1. lime (calcia): HLE17 theoretical energy gap 4.51 eV [experimental value: band gap = 6.9 eV (direct, from optical data)]
2. Mo6SnPb (Pm-3), +1.5% biaxial strain in the (001) plane, other dimensions held: DFT-PBEsol theoretical energy gap 0.00 eV
3. NbNiMo4 (Cmmm, #65), using the NbWMo4 cell parameters: DFT-HSE06 theoretical energy gap 0.00 eV
4. Rh4Co6NiRu (P-1): HSE12s theoretical energy gap 0.00 eV
5. CdCr2VO6 (R3, #146), uniaxial strain ∥ [11-20]: +1%: DFT-HSE06 theoretical energy gap 2.30 eV
6. CoPd (R-3m), at 9 GPa: DFT (LDA) theoretical energy gap 0.00 eV [experimental value: Pd0.5Co0.5 (alloy) at ambient pressure: band gap = 0 eV (metallic, no gap)]
7. Zn2Hg2Se3S (Pm, #6): DFT-HSE06 theoretical energy gap 1.04 eV
8. Nb4Mo3Ru2 (P-3m1, #164): MS-PBEl theoretical energy gap 0.00 eV
9. MgZnSe2 (P3m1): HSE06@PBE theoretical energy gap 2.64 eV
10. Pt7Ge2Si2 (P3m1): r2SCAN+rVV10 theoretical energy gap 0.00 eV
11. Zn2Ga3AlO8 (R-3m), +1.8% shear strain between [1-100] and [0001]: HSE06@PBE theoretical energy gap 4.66 eV
12. Li2RaSiSe4 (I-42m, #121), using the Li2RaGeSe4 cell parameters: DFT-HSE06 theoretical energy gap 3.03 eV
13. NaLi3PtO4 (Cm, #8), 58% unlike-species pairs, Cm ordering: r2SCAN+rVV10 theoretical energy gap 0.00 eV
14. Al5Sc3 (Cmmm, #65): DFT-r2SCAN theoretical energy gap 0.00 eV
15. Mg2SnSe4 (Fd-3m, #227): MN15 theoretical energy gap 2.02 eV
16. InAlPSb (P2_1/m, #11), +2% biaxial (001) strain at constant perpendicular cell length: HSE12s theoretical energy gap 0.00 eV
17. Sr4AuAg3 (Pmm2, #25), using the Sr4AuZn3 cell parameters: DFT-HSE06 theoretical energy gap 0.00 eV
18. Fe3CoPd2Ni6 (P4mm, #99), +1.5% biaxial (110) strain at constant perpendicular cell length: DFT-PBEsol theoretical energy gap 0.00 eV
19. merenskyite (palladium ditelluride): DFT (LDA) theoretical energy gap 0.00 eV [experimental value: band gap = 0 eV (a metal, no gap)]
20. Al3BP4 (R3m, #160): CAM-B3LYP theoretical energy gap 5.15 eV
21. GdAu2Mg (Fm-3m, #225): DFT-HSE06 theoretical energy gap 0.00 eV
22. AgSb2F12 (silver(II) hexafluoroantimonate) (P-1, #2), +1.6% biaxial (001) strain at constant perpendicular cell length: HSE06+D3(BJ) theoretical energy gap 0.00 eV
23. LuF3 (lutetium(III) fluoride) (Pm-3m, #221), uniaxial strain ∥ [001]: +1.2%: HSE06@PBE theoretical energy gap 9.18 eV
24. TaMoW2Co8 (P3m1): DFT-HSE06 theoretical energy gap 0.00 eV
25. ScPt5Sb (P4/mmm, #123), +3.6% [100] uniaxial strain, lateral dimensions fixed: LAK theoretical energy gap 0.00 eV
26. RuI3 (ruthenium triiodide) (C2/m, #12): r2SCAN+rVV10 theoretical energy gap 0.00 eV
27. Ce3GeN (Pm-3m, #221): DFT-HSE06 theoretical energy gap 0.00 eV
28. CoPtNi3Al5 (I4mm, #107): DFT-PBEsol theoretical energy gap 0.00 eV
29. PtSiGe (Imma): DFT-r2SCAN theoretical energy gap 0.00 eV
30. NbCo4Ge3 (I4/mmm, #139): PBEsol+DMFT theoretical energy gap 0.00 eV
31. Hf2RuPdP2 (Fdd2): DFT-HSE06 theoretical energy gap 1.43 eV
32. C8H8O2Te2 (P-1, #2), +1% biaxial (001) strain at constant perpendicular cell length: rVV10 theoretical energy gap 0.00 eV